Simulation summary

At the LDA level, CoAl2O4 (Fd-3m) shows an a of 8.010 angstrom, a mass density of 4.573 g cm⁻³, a ⟨d_NN⟩ of 1.903 angstrom, a minimum first-shell coordination distance d_min of O of 1.900 angstrom and a maximum distance from O to its first-shell neighbors of 1.923 angstrom. Experiment gives it a = 8.108 Å (spinel, 8% Co on B site, X-ray diffraction) and a density of 4.37 g/cm³ (293 K).
At the PBE level, RuCo7 (Amm2, No. 38) (uniaxial [010] strain of +1%) shows a mean atomic volume of 11.3 A^3/atom.
At the PBE+D3(BJ) level, 1T-hafnium(IV) sulfide (P-3m1, No. 164) (uniaxial [1-100] strain of -1%) shows a mean atomic volume of 21.4 A^3/atom.
At the r2SCAN level, CsMn2P2 (I4/mmm, No. 139) (AFM, alternating (110) planes) shows a DOS within ~0.4 eV of E_F of 0.580 states/eV per atom and a maximum local spin moment of 2.663 Bohr magnetons. When CsMn2P2 (I4/mmm) is measured, the ordered moment is 2.94 μB (for Mn, at 3.5 K, by neutron diffraction, on a powder).
According to PBE, V2Al (P42/mnm) (-3.6% biaxial strain in the (001) plane) has a DOS within ~0.4 eV of E_F of 0.936 states/eV per atom, an energy difference ΔE with respect to the unstrained lattice of 35.99 meV per atom and a mean in-plane stress σ_∥ (positive = tensile) of -12.09 GPa.
According to PBEsol, CoNiSi2 (P21, No. 4) (uniaxial [001] strain of +3%) has a DOS within ~0.2 eV of E_F of 0.407 states/eV per atom.
According to r2SCAN+D3(BJ), a two-dimensional structure of diantimony tritelluride has an ionisation energy of 5.04 eV.
According to PBEsol, β-LaSc3B4O12 (R32) (-3% uniaxial strain along [1-100], other dimensions held) has a ⟨d_NN⟩ of 1.521 angstrom, a minimum first-shell coordination distance d_min of O of 1.365 angstrom and a maximum distance from O to its first-shell neighbors of 1.380 angstrom.
At the MACE-MPA-0 (machine-learned potential) level, wurtzite tin monocarbide shows a ΔE_f of 0.74 eV atom⁻¹.
According to PET-OMat-S (machine-learned potential), CaHfNi4Si4 (C2/m, No. 12) has a mean atomic volume of 14.4 A^3/atom.
At the r2SCAN level, a sheet of MoS2 shows an ionisation energy of 6.11 eV.
At the PBE level, ScInN2 (Cm, No. 8) shows a mass density of 5.103 g cm⁻³, a ⟨d_NN⟩ of 2.129 angstrom, an a of 12.64 angstrom, a b-axis lattice constant of 3.573 angstrom, a c-axis lattice parameter of 6.158 angstrom and a ∠(a, c) of the conventional cell of 118.5 °.
According to PBE, InAl2N3 (Cm) (+2.4% biaxial strain in the (010) plane) has an energy difference ΔE with respect to the unstrained lattice of 14.41 meV per atom and a mean in-plane stress σ_∥ (positive = tensile) of 7.854 GPa.
According to SevenNet-l3i5 (machine-learned potential), SrZrNi4P4 (C2/m, No. 12) (remark: without LO-TO splitting) has a highest phonon wavenumber at q = 0 (without LO–TO splitting) of 412 cm⁻¹.
At the PBE level, Cr2HfZrN4 (Cmmm, No. 65) (ε_biax = -4.5% in the (001) plane) shows a maximum distance from Zr to its first-shell neighbors of 2.212 angstrom and a perpendicular strain ε_⊥ along the (001) normal of 2.747 %.
At the LAK level, CsCl-type NdCd (ε_biax = +2% in the (110) plane) shows a DOS within ~0.2 eV of E_F of 2.673 states/eV per atom, a mean Fermi velocity ⟨v_F⟩ of 1.598 10⁵ m/s, a spin polarization around the Fermi energy of 75.30 %, a maximum local spin moment of 3.332 Bohr magnetons, an energy difference ΔE with respect to the unstrained lattice of -1.748 meV per atom and a mean in-plane stress σ_∥ (positive = tensile) of 1.452 GPa.
According to r2SCAN+D3(BJ), 2H-stannic sulfide (P-3m1, No. 164) has a calculated minimum direct band gap of 2.254 eV. When SnS2 (P-3m1) is measured, the smallest direct gap is 2.88 eV (CdI2 type, single crystal, forbidden direct transitions, optical absorption).
According to rSCAN, a sheet of AgGaSeTe (remark: doubtful) has a work function φ of 5.74 eV.
According to PBE, GeSi3 (P-4m2) (-1.5% biaxial strain in the (001) plane) has a mean atomic volume of 20.7 A^3/atom.
According to PBE, SrCa2F6 (I4/mmm, No. 139) (under biaxial strain of +2% in the (001) plane, other dimensions fixed) has a wavenumber of the lowest-lying optical phonon at the Brillouin zone centre (negative if imaginary) of 80.91 cm⁻¹, a mean clamped-ion dielectric constant of 2.228, a long-wavelength index of refraction (isotropic average) of 1.493 and a birefringence (n_e − n_o) of -0.005.
At the MS2 level, carborundum (Pmm2, No. 25) (remark: doubtful: it includes the strain energy of another functional's geometry) shows a ΔE_f of 0.90 eV atom⁻¹. Experiment gives SiC (phase not stated) a formation enthalpy of -65.3 kJ/mol (298 K, marked uncertain).
At the PBE level, NaBiH6 (R-3, No. 148) (under biaxial strain of +1.5% in the (0001) plane, other dimensions fixed) (remark: doubtful) shows a DOS within ~0.2 eV of E_F of 0.059 states/eV per atom.
According to revPBE, AgNaHI (P4mm, No. 99) has a hole effective mass (harmonic mean over directions) of 0.511 m_0.
At the PBEsol level, RuCo (R-3m, No. 166) (cell parameters taken from RuIr) shows a ⟨d_NN⟩ of 2.684 angstrom and an average nearest-neighbor distance at the 12-coordinate Co site of 2.685 angstrom.
According to PET-OMat-S (machine-learned potential), Cs2AgYCl6 (Fm-3m, No. 225) has a mean atomic volume of 31.9 A^3/atom.
According to PBEsol, InGa2AlO6 (R3, No. 146) (uniaxial [0001] strain of +1.5%) has an average electron effective mass of 0.25 m_0.
According to PBE0@PBE, hexagonal CsMgCl3 (P63/mmc) has a calculated minimum direct band gap of 7.207 eV. Measurements on it find a band gap of 8.5 eV.
According to PBEsol, Li3SrGaTe4 (P-43m) has an a of 6.521 angstrom, a mass density of 4.124 g cm⁻³ and a ⟨d_NN⟩ of 2.761 angstrom.
According to PBEsol, MgGd2Ge2 (P4/mbm, No. 127) (ε_biax = +1% in the (100) plane) has a mean atomic volume of 22.5 A^3/atom. When unstrained MgGd2Ge2 (P4/mbm) is measured, the volume is 22.77 Å³/atom (diffraction).
According to revTPSS, In2Al3P2As3 (Imm2) (on the lattice of Ga2Al3P2As3) has a hole effective mass (harmonic mean over directions) of 0.253 m_0.
According to MEAM (force field), PdCo5 (P-6m2, No. 187) (ε_biax = -1.2% in the (11-20) plane) has a mean atomic volume of 11.7 A^3/atom.
According to r2SCAN, Fe2GaP (P21) has a DOS within ~0.2 eV of E_F of 0.551 states/eV per atom, a spin polarization around the Fermi energy of -29.07 % and a maximum local spin moment of 1.735 Bohr magnetons.